Computed values

Experimentally, ZrSnF6 (phase not stated) has a density of 4.21 g/cm³ (298 K). When ZrSnF6 (Fm-3m) is calculated with HSEsol, the calculated min. direct gap is 5.55 eV, the calculated band-gap energy (incl. SOC) is 5.48 eV, the volumetric mass density is 3.18 g/cm3 and the formation energy with respect to competing phases is 49 meV atom⁻¹.
When CdIn$_{2}$GeN$_{4}$ (Pmn2$_{1}$) is calculated with HSE06, the calculated min. direct gap is 1.44 eV.
When ordered Mg$_{0.75}$Cd$_{0.25}$Se (P$\bar{4}$3m) is calculated with HSE06, the calculated min. direct gap is 2.99 eV.
We ran HSE06 on TiGe2O6 (P42/mnm) and found that its calculated min. direct gap is 3.28 eV.
When HgSb$_{4}$Te$_{7}$ (P$\bar{3}$m1) is calculated with HSE06, the calculated min. direct gap is 0.22 eV and the calculated band-gap energy (incl. SOC) is 0.07 eV.
When MgS (Fm-3m) is measured, the density is 2.68 g/cm³ (cubic, 298 K). We ran HSE06+D3 on rock-salt magnesium monosulfide (Fm$\bar{3}$m) and found that its calculated min. direct gap is 5.28 eV, its volumetric mass density is 2.80 g/cm3 and its formation energy with respect to competing phases is -847 meV atom⁻¹.
We ran HSE06 on V2SiO4 (Fd-3m) and found that its calculated min. direct gap is 3.08 eV.
We ran HSE06 on Ba$_{2}$TeF$_{2}$ (I4/mmm) and found that its calculated min. direct gap is 3.22 eV.
We ran r2SCAN on ZrTi2O6 (Pbcn) and found that its calculated min. direct gap is 3.61 eV.
We ran HSE06 on NaAlTe$_{3}$ (P2$_{1}$/c) and found that its calculated min. direct gap is 1.68 eV and its calculated band-gap energy (incl. SOC) is 1.62 eV.
When Co(H$_{2}$PO$_{2}$)Cl·H$_{2}$O (Pbca) is calculated with HSE06, the calculated min. direct gap is 4.80 eV.
We ran HSE06 on In$_{2}$Ga$_{3}$P$_{3}$S$_{3}$ (Pmm2) and found that its calculated min. direct gap is 2.16 eV, its calculated band-gap energy (incl. SOC) is 2.16 eV, its volumetric mass density is 4.05 g/cm3 and its formation energy with respect to competing phases is 21 meV atom⁻¹.
We ran HSE06 on MgAu$_{2}$F$_{8}$ (P2$_{1}$/c) and found that its calculated min. direct gap is 4.20 eV.
In experiments on CdSnAs2 (I-42d), the band gap is 0.26 eV (chalcopyrite) and the density is 5.716 g/cm³ (chalcopyrite, 298 K, X-ray). When chalcopyrite cadmium tin diarsenide (I$\bar{4}$2d) is calculated with HSE06+D3, the calculated min. direct gap is 0.43 eV, the volumetric mass density is 5.83 g/cm3 and the formation energy with respect to competing phases is -29 meV atom⁻¹.
When LaScS$_{3}$ (Pnma) is calculated with HSE06, the calculated min. direct gap is 2.79 eV, the volumetric mass density is 4.09 g/cm3 and the formation energy with respect to competing phases is -22 meV atom⁻¹.
We ran HSE06 on LuWO$_{4}$ (P2/c) and found that its calculated min. direct gap is 1.77 eV and its calculated band-gap energy (incl. SOC) is 1.58 eV.
We ran HSE06 on Ca$_{2}$Ge$_{3}$O$_{8}$ (R$\bar{3}$m) and found that its calculated min. direct gap is 4.99 eV, its volumetric mass density is 4.67 g/cm3 and its formation energy with respect to competing phases is 64 meV atom⁻¹.
When AlGeTe$_{3}$ (P$\bar{3}$1m) is calculated with HSE06, the calculated min. direct gap is 1.78 eV and the calculated band-gap energy (incl. SOC) is 1.39 eV.
We ran HSE06 on α-gallium germanium telluride and found that its calculated min. direct gap is 0.90 eV and its calculated band-gap energy (incl. SOC) is 0.81 eV.
We ran HSE06 on AlTeBr (Pnnm) and found that its calculated min. direct gap is 3.68 eV.
We ran HSE06 on BaTe$_{2}$O$_{6}$ (Cmcm) and found that its calculated min. direct gap is 3.97 eV and its calculated band-gap energy (incl. SOC) is 3.33 eV.
We ran HSE06 on Li$_{2}$Cd$_{2}$O$_{3}$ (C2/m) and found that its calculated min. direct gap is 1.82 eV and its calculated band-gap energy (incl. SOC) is 1.64 eV.
When Sr$_{4}$As$_{2}$O (I4/mmm) is calculated with HSE06, the calculated min. direct gap is 1.90 eV and the calculated band-gap energy (incl. SOC) is 1.74 eV.
We ran r2SCANh on chalcopyrite BeSnAs$_{2}$ and found that its calculated min. direct gap is 1.66 eV, its calculated band-gap energy (incl. SOC) is 1.33 eV, its volumetric mass density is 5.21 g/cm3 and its formation energy with respect to competing phases is -75 meV atom⁻¹.
Experiment gives ZnSb2O6 (P42/mnm) a band gap of 3.35 eV (powder, UV-vis diffuse reflectance). We ran HSE06 on ZnSb2O6 (P42/mnm) and found that its calculated min. direct gap is 2.77 eV.
When BiSb3S6 (R3m) is calculated with HSE06, the calculated min. direct gap is 0.87 eV and the calculated band-gap energy (incl. SOC) is 0.64 eV.
When Al$_{17}$O$_{21}$N$_{3}$ (P1) is calculated with HSE06, the calculated min. direct gap is 5.93 eV, the volumetric mass density is 3.72 g/cm3 and the formation energy with respect to competing phases is 50 meV atom⁻¹.
We ran HSE06 on Ba2BiSbO6 (R-3) and found that its calculated min. direct gap is 4.00 eV and its calculated band-gap energy (incl. SOC) is 2.60 eV.
Measurements on SrLaGaO4 (K2NiF4 type, I4/mmm) find a density of 6.388 g/cm³. When SrLaGaO$_{4}$ (strontium lanthanum gallate) (P2$_{1}$2$_{1}$2$_{1}$) is calculated with HSE06, the calculated min. direct gap is 5.42 eV, the calculated band-gap energy (incl. SOC) is 5.40 eV, the volumetric mass density is 5.76 g/cm3 and the formation energy with respect to competing phases is 16 meV atom⁻¹.
We ran r2SCAN+U+rVV10 on BiNi2SbO6 (P-1) and found that its calculated min. direct gap is 2.76 eV.
We ran HSE06+D3 on PbTe3 (P-421m) and found that its calculated min. direct gap is 0.48 eV, its calculated band-gap energy (incl. SOC) is 0.00 eV, its volumetric mass density is 8.28 g/cm3 and its formation energy with respect to competing phases is 100 meV atom⁻¹.
Measurements on Cu2CdSiS4 (Pmn21) find an optical gap of 2.52 eV (at an unstated temperature, by diffuse reflectance spectroscopy). When wurtz-stannite Cu$_{2}$CdSiS$_{4}$ is calculated with HSE06, the calculated min. direct gap is 2.38 eV.